At the r2SCAN+rVV10 level, CaMnGe2O7 (C2) shows a largest local magnetic moment (spin contribution) of 2.606 μB.
At the rVV10+SOC level, a sheet of UNI (P4/nmm) (2 layers) shows a largest local magnetic moment (spin contribution) of 1.687 μB and a largest orbital moment magnitude on any atom of 1.801 μB.
According to r2SCAN, the magnesium nickel oxide MgNi4O8 (R-3m) has a largest local magnetic moment (spin contribution) of 1.671 μB.
At the PBEsol level, a neutral Y vacancy (site 2 of 2) in yttrium scandium indium nitride Y2Sc5InN8 (R3m) (supercell of 48 atoms) shows a largest local magnetic moment (spin contribution) of 0.152 μB.
At the r2SCAN level, a (100)-oriented surface of sodium nickel oxide NaNiO2 (Pmmn) (5.6 Å thick layer) shows a largest local magnetic moment (spin contribution) of 1.522 μB.
At the HSE12 level, a (0001) film of lithium nickel oxide Li2NiO2 (approximately 10 Å thick) shows a largest local magnetic moment (spin contribution) of 1.710 μB.
According to PBEsol, a (100)-oriented surface of barium ytterbium nickel oxide BaYb2NiO5 (Immm) (7.4 Å thick layer) (remark: doubtful: the cells may be in different spin or electronic states, so their differences needn't come from the stated change; 4f moments left out) has a largest local magnetic moment (spin contribution) of 0.807 μB.
According to HSE06, an intermetallic CoAgCu(001) slab (C2/m) (13.5 Å thick layer) (remark: doubtful: the cells may be in different spin or electronic states, so their differences needn't come from the stated change) has a largest local magnetic moment (spin contribution) of 2.022 μB.
At the mBEEF level, a Fe-for-In substitution in In2BP3 (I-4m2) (1 in every 10 substituted) shows a largest local magnetic moment (spin contribution) of 1.297 μB.
At the PBEsol level, a CoTeO3(001) slab (Pnma) (10.5 Å thick layer) (remark: not the ground state) shows a largest local magnetic moment (spin contribution) of 2.464 μB.
At the r2SCAN level, a (010)-oriented surface of tantalum vanadium oxide Ta2VO6 (C2/m) (5.6 Å thick layer) shows a largest local magnetic moment (spin contribution) of 2.355 μB.
According to HSE06, LaCr4Se8 (R-3m) has a largest local magnetic moment (spin contribution) of 3.098 μB.
At the BLYP level, a (11-20)-oriented surface of rubidium chromium fluoride RbCrF6 (R-3) (7.5 Å thick layer) shows a largest local magnetic moment (spin contribution) of 0.914 μB.
At the HISS level, an intermetallic TiMnPtAl(110) slab (F-43m) (8.5 Å thick layer) shows a largest local magnetic moment (spin contribution) of 4.516 μB.
According to PBEsol+SOC, the barium lanthanum ruthenium oxide Ba2LaRuO6 (R-3) (remark: not the ground state; doubtful: the moment doesn't fit the electron count, so bands are partly filled on this k-mesh) has a largest local magnetic moment (spin contribution) of 1.932 μB and a largest orbital moment magnitude on any atom of 0.032 μB. Measurements on Ba2LaRuO6 (P-1) find an ordered moment of 1.96 μB (powder, for Ru, neutron diffraction).
According to r2SCAN, GdCu4Ga (F-43m) has a largest local magnetic moment (spin contribution) of 6.801 μB.
At the r2SCAN-L level, the calcium manganese nitride Ca3MnN3 (Cmcm) shows a largest local magnetic moment (spin contribution) of 1.689 μB.
At the r2SCAN level, Zn2CrAl3O8 (R-3m) shows a largest local magnetic moment (spin contribution) of 2.578 μB.
According to LDA, neutral Sn on the Na site (site 2 of 2) in sodium cadmium tin chloride Na2CdSnCl6 (R3) (supercell of 30 atoms) (remark: doubtful: the cell may not be fully relaxed) has a largest local magnetic moment (spin contribution) of 0.000 μB.
At the r2SCAN level, Mo substituting for Co in PtCoO2 (R-3m) (1 in 7) (remark: doubtful: differences from other cells or methods may come from unequal k-meshes, smearings or other settings) shows a largest local magnetic moment (spin contribution) of 1.631 μB.
At the r2SCAN level, the cesium ruthenium chloride Cs2RuCl6 (Fm-3m) shows a largest local magnetic moment (spin contribution) of 1.416 μB.
At the r2SCAN level, tavorite-type NiLiSO4F shows a largest local magnetic moment (spin contribution) of 1.731 μB.
According to r2SCAN+D3(BJ), YH6Cu3O6Cl3 (P-3m1) (remark: not the ground state) has a largest local magnetic moment (spin contribution) of 0.712 μB.
At the BLYP level, neutral interstitial Ca in Ca5P3H (P63/mcm) (supercell of 36 atoms) shows a largest local magnetic moment (spin contribution) of 0.000 μB.
According to PBEsol+SOC, VH4O2Cl2 (C2/m) (remark: not the ground state) has a largest local magnetic moment (spin contribution) of 2.603 μB and a largest orbital moment magnitude on any atom of 0.035 μB.
According to HSE06, CoCuCl3Br (P1) has a largest local magnetic moment (spin contribution) of 2.611 μB.
At the B1WC level, a neutral N vacancy (2-fold site) in BaN3Cl (P21/m) (supercell of 30 atoms) (remark: doubtful: the result may have an error that comes from the set-up or the analysis) shows a largest local magnetic moment (spin contribution) of 0.258 μB.
According to PBEsol, D03 Fe3Ge has a largest local magnetic moment (spin contribution) of 2.567 μB. In the lab, Fe3Ge (Pm-3m) shows an ordered moment of 2.2 μB (for Fe, magnetization and Mossbauer spectroscopy).
According to r2SCAN+rVV10, the sodium barium ruthenium oxide NaBa3RuO6 (R-3c) (remark: not the ground state) has a largest local magnetic moment (spin contribution) of 1.764 μB.
According to r2SCAN+D3(BJ), a neutral Bi vacancy (8-fold site) in barium bismuth oxide Ba4Bi2O (P21/m) (supercell of 28 atoms) (remark: doubtful: the result may have an error that comes from the set-up or the analysis) has a largest local magnetic moment (spin contribution) of 0.024 μB.
At the MS1 level, a (010)-oriented surface of barium silver vanadium telluride BaAgVTe3 (P21/m) (8.5 Å thick layer) shows a largest local magnetic moment (spin contribution) of 2.403 μB.
According to r2SCAN, H substituting for O (site 7 of 7) in Zn3Mo2O9 (P21/m) (1 in 18) (remark: doubtful: two programs disagree under PBEsol) has a largest local magnetic moment (spin contribution) of 0.452 μB.